Compound; Space group; Case; Method; Result; experiment
AgCu3Ni2Sn2; Pmm2; -; PET-OMat-S (machine-learned potential); "isotropic shear modulus μ (Hill approximation) 31.01 GPa; E_Hill 85.42 GPa; ν_H 0.377; polycrystalline longitudinal elastic wave velocity v_l 4.126 km s⁻¹; polycrystalline transverse sound velocity 1.832 km s⁻¹; Debye temperature from elastic constants 251.4 K"; -
B2 nickel monoaluminide; -; constrained to the RuAl lattice; SevenNet-0 (machine-learned potential); "isotropic shear modulus μ (Hill approximation) 15.55 GPa; E_Hill 44.05 GPa; elastic stiffness c11 91.28 GPa; elastic stiffness c12 86.15 GPa; elastic stiffness c44 40.36 GPa; ν_H 0.416"; "NiAl (Pm-3m): shear modulus = 70 GPa (single crystal, aggregate average of measured single-crystal constants); unstrained NiAl (Pm-3m): C12 = 143.2 GPa (single crystal), C44 = 112.1 GPa (single crystal); unstrained NiAl (Pm-3m): Young's modulus = 188 GPa (polycrystal, 298 K), C11 = 212 GPa, Poisson's ratio = 0.313 (298 K)"